Calculated properties

Rb₂Ge₂O₃ in R3̄m by hybrid DFT (HSE06) => theoretical band gap 2.1 eV
cotunnite-type PbBr2 in Pnma by DD-RSH-CAM with spin-orbit coupling => theoretical band gap 4.0 eV; vs lab value: band gap 4.1 eV (8 K, two-photon excitation spectroscopy)
chalcopyrite Ga2AsP in I-42d by hybrid DFT (HSE06) => theoretical band gap 2.1 eV; vs lab value: Ga2AsP (alloy, F-43m): band gap 2.0 eV (300 K)
KBeBO₃ in Cc by r2SCAN+rVV10 => theoretical band gap 4.5 eV
NaZr₂NbN₄ in Cmmm by hybrid DFT (HSE06) => theoretical band gap 0.0 eV
silver tungsten sulfide in I4̄ by TASK => theoretical band gap 1.1 eV
AgGeBr₃ in R3c by r2SCAN+rVV10 => theoretical band gap 2.4 eV
Ca₃SbN in R3̄m by DFT (r2SCAN) => theoretical band gap 1.4 eV
HgI2-type zinc chloride by rev-vdW-DF2 => theoretical band gap 3.6 eV
Li₂CuAs in F4̄3m by hybrid DFT (HSE06) => theoretical band gap 1.4 eV
FeIr₇ in P4/mmm by DFT (r2SCAN) => theoretical band gap 0.0 eV
YAg₃Sc₂S₆ in P3̄1m by r2SCAN+rVV10 => theoretical band gap 1.4 eV